Calculations on Ba2SeTe(010) (Pmmn, orthorhombic) (10.2 Å film) with DFT (r2SCAN) yield a computed band gap of 2.08 eV.
Calculations on Zr3CoAl3Sn2(10-10) (P-62m, hexagonal) (18.1 Å film) with HSEsol yield a computed band gap of 0.00 eV.
Calculations on Mg2Cd3Se2Te3(100) (I-4m2, tetragonal) (6.7 Å film) with hybrid DFT (HSE06) yield a computed band gap of 2.42 eV.
With SCAN, we obtain for TiFeAl2 (F-43m) a computed band gap of 0.69 eV.
Calculations on MgAg2SnTe2Se2 (Fmm2, orthorhombic) with DFT (LDA) yield a computed band gap of 0.00 eV.
Calculations on Mg3VRh4 (P4/mmm, tetragonal) with PBEsol+DMFT yield a computed band gap of 0.00 eV.
Calculations on Mg4AgGa5 (P4/mmm, tetragonal) with DFT (r2SCAN) yield a computed band gap of 0.00 eV.
Calculations on a freestanding sheet of Ga2TeSe (C2/m, monoclinic) (1 layer) with MS0 yield a computed band gap of 1.82 eV. In the lab, GaTe0.5Se0.5 (alloy, monoclinic, C2/m) shows a band gap of 1.8 eV (nanostructure, photoluminescence).